{"formula": "monoclinic Li3TaO4", "sg": "C2/m, #12", "case": "-2% (001) biaxial strain", "xc": "HSE06", "computed smallest direct gap [eV]": 3.658, "lab value": "unstrained Li3TaO4 (alloy, Fm-3m): smallest direct gap = 4.95 eV (diffuse reflectance)"}
{"formula": "orthorhombic GeS", "sg": "Pnma", "case": "+0.8% uniaxial strain along [001]", "xc": "r2SCANh", "computed smallest direct gap [eV]": 1.863, "lab value": "unstrained GeS (Pnma): smallest direct gap = 1.6 eV (single crystal, room-temperature absorption)"}
{"formula": "hexagonal RbScO2", "sg": "P63/mmc, #194", "case": "at 6 GPa", "xc": "GW (G0W0 from r2SCAN)", "computed smallest direct gap [eV]": 6.153}
{"formula": "rhombohedral CsNa2LaI6", "sg": "R3, #146", "xc": "WC", "computed smallest direct gap [eV]": 3.083}
{"formula": "monoclinic NiPtAg2O4", "sg": "P2/m, #10", "xc": "r2SCAN", "computed smallest direct gap [eV]": 0.864}
{"formula": "β-Ga2O3", "case": "-2.4% uniaxial deformation along [100]", "xc": "HSE06", "computed smallest direct gap [eV]": 4.214, "lab value": "unstrained Ga2O3 (β, C2/m): smallest direct gap = 4.9 eV (ARPES)"}
{"formula": "trigonal InAl2NP2", "sg": "P3m1, #156", "case": "at 16 GPa", "xc": "HSE06", "computed smallest direct gap [eV]": 1.231}
{"formula": "N", "sg": "P-1", "xc": "QSGW", "computed smallest direct gap [eV]": 14.70, "lab value": "N2 (Pa-3): optical gap = 8.5 eV (film, 6 K, VUV absorption)"}
{"formula": "trigonal SnPt2S4Se2", "sg": "P3m1, #156", "xc": "rVV10", "computed smallest direct gap [eV]": 0.791}
{"formula": "hexagonal BaF2", "xc": "LAK", "computed smallest direct gap [eV]": 6.849, "lab value": "BaF2 (fluorite, Fm-3m): smallest direct gap = 11.0 eV (single crystal, Γ15-Γ1 interband transition, above exciton peak, reflection spectra)"}
{"formula": "α-PbO2-type GeO2", "case": "-0.75% (001) biaxial strain", "xc": "r2SCAN", "computed smallest direct gap [eV]": 2.919, "lab value": "unstrained GeO2 (rutile, P42/mnm): band gap = 4.68 eV"}
{"formula": "rhombohedral Ca2AgO6I", "sg": "R3, #146", "case": "+1.5% uniaxial deformation along [1-100]", "xc": "HSE06", "computed smallest direct gap [eV]": 2.945}